Computed values

DFT-r2SCAN predicts that Pb3Sn2S5 (space group C2/m, monoclinic) has a lattice constant a of 13.22 Å, a lattice constant b of 5.911 Å, a lattice constant c of 9.350 Å, a density of 6.548 g/cm³, a mean distance to the nearest neighbour of 2.905 Å and a β of the conventional cell of 135.0 °. DFT-PBE gives K3P (space group P63/mmc) a lattice constant a of 5.716 Å, a lattice constant c of 10.11 Å, a density of 1.722 g/cm³, a mean distance to the nearest neighbour of 3.310 Å, a shortest distance from P to its first shell of neighbours of 3.300 Å and a longest distance from P to its first shell of neighbours of 3.727 Å. Experimentally, it has a = 5.69 Å (hexagonal). DFT-PBEsol predicts that SrCaTiSnO6 (space group Pmmm, orthorhombic) (at 5 GPa) has a lattice constant a of 3.929 Å, a lattice constant b of 5.531 Å, a lattice constant c of 5.547 Å, a density of 5.376 g/cm³, a mean distance to the nearest neighbour of 2.099 Å and a shortest distance from Sr to its first shell of neighbours of 2.766 Å. DFT-PBE predicts that Cd5SSe2Te2 (space group R3m, rhombohedral) (-0.5% uniaxial strain along [0001]) has a lattice constant a of 4.472 Å, a lattice constant c of 54.47 Å, a density of 5.319 g/cm³, a mean distance to the nearest neighbour of 2.686 Å, a shortest distance from Se to its first shell of neighbours of 2.672 Å and a longest distance from Se to its first shell of neighbours of 2.714 Å. DFT-PBEsol gives Ni3Al5 (space group P4/mmm, tetragonal) (+2% biaxial strain in the (001) plane) a lattice constant a of 3.915 Å, a lattice constant c of 6.679 Å, a density of 5.044 g/cm³, a mean distance to the nearest neighbour of 2.526 Å, a shortest distance from Al to its first shell of neighbours of 2.475 Å and a longest distance from Al to its first shell of neighbours of 2.768 Å. DFT-PBEsol predicts that hcp cobalt metal (space group P63/mmc, hexagonal) (-1.2% biaxial strain in the (0001) plane) has a lattice constant a of 2.425 Å, a lattice constant c of 3.987 Å, a density of 9.638 g/cm³, a mean distance to the nearest neighbour of 2.425 Å, a shortest distance from Co to its first shell of neighbours of 2.425 Å and a longest distance from Co to its first shell of neighbours of 2.436 Å. Experiment gives unstrained Co (hcp, P63/mmc) a = 2.507, c = 4.069 Å (298 K). Experiment gives unstrained Co (α, hcp, P63/mmc) a density of 8.9 g/cm³ (293 K). PBE+D3(BJ) predicts that WMoS2Se2 (space group P3m1, trigonal) (+1% biaxial strain in the (0001) plane) has a lattice constant a of 3.243 Å, a lattice constant c of 12.35 Å, a density of 7.410 g/cm³, a mean distance to the nearest neighbour of 2.454 Å, a shortest distance from S to its first shell of neighbours of 2.411 Å and a longest distance from S to its first shell of neighbours of 2.418 Å. DFT-PBEsol predicts that bismuth oxyselenide (Bi2O2Se) (space group I4/mmm, tetragonal) has a lattice constant a of 3.877 Å, a lattice constant c of 12.15 Å, a density of 9.615 g/cm³ and a mean distance to the nearest neighbour of 2.506 Å. Experiment gives it a = 3.88, c = 12.16 Å (tetragonal layered). DFT-PBE predicts that BaMgC2O6 (space group R-3c) (at 4 GPa) has a lattice constant a of 5.020 Å, a lattice constant c of 32.95 Å, a density of 3.902 g/cm³, a mean distance to the nearest neighbour of 1.514 Å, a shortest distance from O to its first shell of neighbours of 1.293 Å and a longest distance from O to its first shell of neighbours of 1.293 Å. Experiment gives BaMgC2O6 (R-3c) at ambient pressure a = 5.021, c = 33.581 Å (single crystal, 293 K, single-crystal X-ray diffraction). Experiment gives BaMgC2O6 (norsethite) at ambient pressure a density of 3.837 g/cm³. DFT-PBE predicts that TiMoCN (space group P3m1, trigonal) (+0.5% uniaxial strain along [0001]) has a lattice constant a of 2.944 Å, a lattice constant c of 5.514 Å, a density of 6.815 g/cm³, a mean distance to the nearest neighbour of 2.156 Å, a shortest distance from Mo to its first shell of neighbours of 2.172 Å and a longest distance from Mo to its first shell of neighbours of 2.243 Å. DFT-PBE predicts that tetragonal CuMnAs has a lattice constant a of 3.684 Å, a lattice constant c of 6.417 Å, a density of 7.376 g/cm³, a mean distance to the nearest neighbour of 2.462 Å, a shortest distance from Mn to its first shell of neighbours of 2.421 Å and a longest distance from Mn to its first shell of neighbours of 2.903 Å. In experiments on CuMnAs (P4/nmm), a = 3.82, c = 6.318 Å (film, X-ray diffraction). DFT-PBEsol predicts that HfSi3CGe3 (space group Pmm2, orthorhombic) (-3% biaxial strain in the (100) plane) has a lattice constant a of 3.965 Å, a lattice constant b of 6.959 Å, a lattice constant c of 5.394 Å, a density of 5.497 g/cm³, a mean distance to the nearest neighbour of 2.157 Å and a shortest distance from Hf to its first shell of neighbours of 2.166 Å. DFT-PBE gives ordered Zr0.5Ti0.5N (space group P4/mmm, tetragonal) (-0.5% uniaxial strain along [001]) a lattice constant a of 3.150 Å, a lattice constant c of 4.407 Å, a density of 6.344 g/cm³, a mean distance to the nearest neighbour of 2.204 Å, a shortest distance from Ti to its first shell of neighbours of 2.204 Å and a longest distance from Ti to its first shell of neighbours of 2.228 Å. DFT-PBEsol predicts that Re2WMoO12 (space group P4mm, tetragonal) has a lattice constant a of 5.316 Å, a lattice constant c of 7.582 Å, a density of 6.543 g/cm³, a mean distance to the nearest neighbour of 1.835 Å, a shortest distance from W to its first shell of neighbours of 1.824 Å and a longest distance from W to its first shell of neighbours of 1.995 Å. DFT (LDA) predicts that Hf2ZrNbO8 (space group Pmm2, orthorhombic) (+1.2% biaxial strain in the (010) plane) has a lattice constant a of 3.569 Å, a lattice constant b of 3.495 Å, a lattice constant c of 10.20 Å, a density of 8.737 g/cm³, a mean distance to the nearest neighbour of 2.040 Å and a shortest distance from Hf to its first shell of neighbours of 2.041 Å. DFT (LDA) predicts that LuIn2Bi2As (space group P-6m2, hexagonal) (at 1 GPa) has a lattice constant a of 4.655 Å, a lattice constant c of 10.77 Å, a density of 7.375 g/cm³, a mean distance to the nearest neighbour of 2.717 Å, a shortest distance from As to its first shell of neighbours of 2.640 Å and a longest distance from As to its first shell of neighbours of 2.688 Å. DFT-PBEsol predicts that Mn2CoPd (space group P4/mmm) (+1% uniaxial strain along [001]) has a lattice constant a of 2.913 Å, a lattice constant c of 6.063 Å, a density of 8.884 g/cm³, a mean distance to the nearest neighbour of 2.520 Å, a shortest distance from Co to its first shell of neighbours of 2.480 Å and a longest distance from Co to its first shell of neighbours of 2.480 Å. PBE+U gives Mg9Eu4Sm7Ni4 (space group Cmmm, orthorhombic) a lattice constant a of 14.96 Å, a lattice constant b of 22.70 Å and a lattice constant c of 3.750 Å. DFT-PBEsol predicts that thallium arsenic selenide (Tl3AsSe3) (space group R3m, rhombohedral) has a lattice constant a of 9.782 Å, a lattice constant c of 7.055 Å, a density of 7.881 g/cm³, a mean distance to the nearest neighbour of 2.718 Å, a shortest distance from As to its first shell of neighbours of 2.415 Å and a longest distance from As to its first shell of neighbours of 2.415 Å. In the lab, it shows a = 9.8, c = 7.08 Å and a density of 7.83 g/cm³. DFT-PBEsol gives TiMoSi2 (space group Pmn21) a lattice constant a of 3.937 Å, a lattice constant b of 6.001 Å, a lattice constant c of 4.825 Å, a density of 5.827 g/cm³, a mean distance to the nearest neighbour of 2.503 Å and a shortest distance from Ti to its first shell of neighbours of 2.536 Å. DFT-PBEsol gives ZrTi9Ge6 (space group Amm2) (-1.6% biaxial strain in the (010) plane) a lattice constant a of 5.096 Å, a lattice constant b of 13.39 Å, a lattice constant c of 7.341 Å, a density of 6.350 g/cm³, a mean distance to the nearest neighbour of 2.559 Å and a shortest distance from Zr to its first shell of neighbours of 2.681 Å. r2SCAN+rVV10 predicts that NbSn2S6 (space group P-3m1, trigonal) (at 3 GPa) has a lattice constant a of 3.536 Å, a lattice constant c of 16.89 Å, a density of 4.745 g/cm³ and a mean distance to the nearest neighbour of 2.521 Å. PBE+D3(BJ) predicts that copper monoxide (CuO) (space group P63/mmc, hexagonal) (+3% biaxial strain in the (0001) plane) has a lattice constant a of 3.301 Å, a density of 5.193 g/cm³, a mean distance to the nearest neighbour of 1.907 Å, a shortest distance from O to its first shell of neighbours of 1.906 Å, a longest distance from O to its first shell of neighbours of 1.908 Å and a strain normal to the (0001) plane of -4.854 %. When unstrained CuO (monoclinic, C2/c) is measured, the density is 6.45 g/cm³ (293 K). DFT-PBE predicts that ordered Y5Ge1.5Si1.5 (space group P-62m, hexagonal) has a lattice constant a of 8.480 Å, a lattice constant c of 6.405 Å, a density of 4.958 g/cm³ and a mean distance to the nearest neighbour of 2.954 Å.